1. CaAuIn3 [I4mm]: GGA-PBEsol (remark: without LO-TO splitting) highest-frequency Γ mode without LO–TO splitting 181 cm⁻¹
2. hexagonal ordered YTe0.5S0.5 [P6_3/mmc]: HSE03 (remark: without LO-TO splitting) highest-frequency Γ mode without LO–TO splitting 315 cm⁻¹
3. orthorhombic NbCoNiCu [Pmmm]: HSE (remark: without LO-TO splitting) highest-frequency Γ mode without LO–TO splitting 254 cm⁻¹
4. trigonal ordered Rb0.5K2.5P [P3m1]: r²SCAN (remark: without LO-TO splitting) highest-frequency Γ mode without LO–TO splitting 173 cm⁻¹
5. Ti5Cu3 [P4/mmm]: GGA-PBEsol (remark: without LO-TO splitting) highest-frequency Γ mode without LO–TO splitting 296 cm⁻¹
6. tetragonal CS2 [P4_2/mnm], pressure: 1.5 GPa: rVV10 (remark: without LO-TO splitting) highest-frequency Γ mode without LO–TO splitting 1479 cm⁻¹; vs experiment: CS2 (Cmce) at ambient pressure: highest zone-centre phonon 1530 cm⁻¹ (ATR infrared)
7. orthorhombic TiTa2NiSi4 [Pmm2]: GGA-PBEsol (remark: without LO-TO splitting) highest-frequency Γ mode without LO–TO splitting 413 cm⁻¹
8. La6As3PSe2 [C2/m]: MACE-MPA-0 (machine-learned potential) (remark: without LO-TO splitting) highest-frequency Γ mode without LO–TO splitting 216 cm⁻¹
9. cubic Ca6Bi2O [Fm-3m]: PET-OMat-S (machine-learned potential) (remark: without LO-TO splitting) highest-frequency Γ mode without LO–TO splitting 262 cm⁻¹
10. B2 IrAl, pressure: 8 GPa: GGA-PBEsol (remark: without LO-TO splitting) highest-frequency Γ mode without LO–TO splitting 313 cm⁻¹
11. Ba2TlPCl2 [P-6m2], -2.25% uniaxial strain along [1-100]: rev-vdW-DF2 (remark: without LO-TO splitting) highest-frequency Γ mode without LO–TO splitting 249 cm⁻¹
12. monoclinic NbAl6 [C2/m]: GGA-PBEsol (remark: without LO-TO splitting) highest-frequency Γ mode without LO–TO splitting 335 cm⁻¹
13. hexagonal FeNiSi [P6_3/mmc]: r²SCAN (remark: doubtful; without LO-TO splitting) highest-frequency Γ mode without LO–TO splitting 382 cm⁻¹
14. tetragonal ordered IrGa0.2Al0.8 [P4/mmm]: GGA-PBEsol (remark: without LO-TO splitting) highest-frequency Γ mode without LO–TO splitting 428 cm⁻¹
15. tetragonal Zr2FeIr2CoAl2 [P-4m2]: MACE-MPA-0 (machine-learned potential) (remark: without LO-TO splitting) highest-frequency Γ mode without LO–TO splitting 304 cm⁻¹
16. orthorhombic TiNi2 [Immm]: SevenNet-l3i5 (machine-learned potential) (remark: doubtful: it relaxed to a cell whose proportions differ from the given one's by over 8%; without LO-TO splitting) highest-frequency Γ mode without LO–TO splitting 229 cm⁻¹